Computed values

hexagonal W2TiMoTe8 (P-6m2), +0.75% uniaxial strain along [11-20] | r2SCAN+rVV10 (remark: without LO-TO splitting) | highest optical phonon frequency at Γ 298 1/cm
orthorhombic TiNbRu4Al2 (Pmm2) | SevenNet-l3i5 (machine-learned potential) (remark: without LO-TO splitting) | highest optical phonon frequency at Γ 333 1/cm
monoclinic Cd3PBrI2 (Pm), -0.75% uniaxial strain along [010] | r2SCAN meta-GGA (remark: without LO-TO splitting) | highest optical phonon frequency at Γ 345 1/cm
Cd4MgSeTe4 (R3m) | PET-OMat-S (machine-learned potential) (remark: without LO-TO splitting) | highest optical phonon frequency at Γ 257 1/cm
tetragonal Y3CoNi2 (P4/mmm) | DFT (PBEsol) (remark: without LO-TO splitting) | highest optical phonon frequency at Γ 193 1/cm
rhombohedral W2GaC (R3m), +2.4% biaxial strain in the (0001) plane | DFT (PBEsol) (remark: without LO-TO splitting) | highest optical phonon frequency at Γ 640 1/cm
orthorhombic WCoCu (Imm2), on the lattice of WCoPt | DFT (PBEsol) (remark: without LO-TO splitting) | highest optical phonon frequency at Γ 210 1/cm
tetragonal Co2HfGa (P4/mmm) | r2SCAN meta-GGA (remark: without LO-TO splitting) | highest optical phonon frequency at Γ 241 1/cm
tetragonal In4Co (I4/m), on the lattice of Mg4Co | SevenNet-l3i5 (machine-learned potential) (remark: without LO-TO splitting) | highest optical phonon frequency at Γ 241 1/cm
cubic AuAgZnIn (F-43m) | HSE12 (remark: without LO-TO splitting) | highest optical phonon frequency at Γ 134 1/cm
cubic Ti3Sn (Pm-3m), +0.5% uniaxial strain along [111] | HSEsol (remark: without LO-TO splitting) | highest optical phonon frequency at Γ 266 1/cm
monoclinic CaMg3Se4 (Cm), at 3 GPa | r2SCAN meta-GGA (remark: without LO-TO splitting) | highest optical phonon frequency at Γ 332 1/cm
monoclinic Ca6SSe3Te2 (C2/m) | PET-OMAD-S (machine-learned potential) (remark: without LO-TO splitting) | highest optical phonon frequency at Γ 248 1/cm
monoclinic K5AuBr4 (C2/m) | PET-OMAD-S (machine-learned potential) (remark: without LO-TO splitting) | highest optical phonon frequency at Γ 128 1/cm
tetragonal CuTl3P2Te2 (P-4m2), on the lattice of CuIn3P2Te2 | r2SCAN meta-GGA (remark: without LO-TO splitting) | highest optical phonon frequency at Γ 294 1/cm
monoclinic SiC (C2/m), -3.6% uniaxial strain along [100], other dimensions held | PET-OMat-S (machine-learned potential) (remark: without LO-TO splitting) | highest optical phonon frequency at Γ 1022 1/cm [experimental value: unstrained SiC (3-layer polytype, F-43m): highest zone-centre phonon 795 cm⁻¹ (Raman)]
orthorhombic ordered Sc0.2In0.4Ga0.4N (Imm2) | DFT (PBEsol) (remark: without LO-TO splitting) | highest optical phonon frequency at Γ 662 1/cm
wurtzite MgSe (P63mc) | DFT (PBEsol) (remark: without LO-TO splitting) | highest optical phonon frequency at Γ 289 1/cm
orthorhombic TiGaSi (Cmcm), -1.2% biaxial strain in the (001) plane | DFT (PBEsol) (remark: without LO-TO splitting) | highest optical phonon frequency at Γ 402 1/cm
rhombohedral CoRhF6 (R-3) | DFT (PBEsol) (remark: without LO-TO splitting) | highest optical phonon frequency at Γ 545 1/cm
rhombohedral Bi3SbSe3Te3 (R3m) | r2SCAN+D3(BJ) (remark: without LO-TO splitting) | highest optical phonon frequency at Γ 179 1/cm
cubic Ba3AlO (Pm-3m) | DFT (PBEsol) (remark: without LO-TO splitting) | highest optical phonon frequency at Γ 154 1/cm
tetragonal ordered YSc0.5In0.5N2 (P4mm) | PET-MAD-S 1.6 (machine-learned potential) (remark: without LO-TO splitting) | highest optical phonon frequency at Γ 617 1/cm
cubic MgYCuZn (F-43m), on the lattice of MgScCuZn | DFT (PBEsol) (remark: without LO-TO splitting) | highest optical phonon frequency at Γ 276 1/cm
rhombohedral Hg4SnSe3Te2 (R3m) | DFT (PBEsol) (remark: without LO-TO splitting) | highest optical phonon frequency at Γ 152 1/cm
MgY2GeO6 (R-3) | PET-OMat-S (machine-learned potential) (remark: without LO-TO splitting) | highest optical phonon frequency at Γ 678 1/cm
orthorhombic ZnTiO3 (Cmc2_1) | SevenNet-0+D3(BJ) (machine-learned potential) (remark: without LO-TO splitting) | highest optical phonon frequency at Γ 736 1/cm
MgZrAuZn (F-43m) | PET-OMat-S (machine-learned potential) (remark: without LO-TO splitting) | highest optical phonon frequency at Γ 236 1/cm
monoclinic BaPdS2O6 (C2/c) | r2SCAN meta-GGA (remark: without LO-TO splitting) | highest optical phonon frequency at Γ 1013 1/cm
rhombohedral MnFe2Zn4 (R-3m) | r2SCAN meta-GGA (remark: without LO-TO splitting) | highest optical phonon frequency at Γ 253 1/cm
trigonal ordered Mg0.25Hg0.125Zn0.625Se (P3m1), +3% uniaxial strain along [11-20] | SevenNet-0 (machine-learned potential) (remark: without LO-TO splitting) | highest optical phonon frequency at Γ 276 1/cm
rhombohedral ZnHfF6 (R-3), on the lattice of ZnTiF6 | r2SCAN+D3(BJ) (remark: without LO-TO splitting) | highest optical phonon frequency at Γ 650 1/cm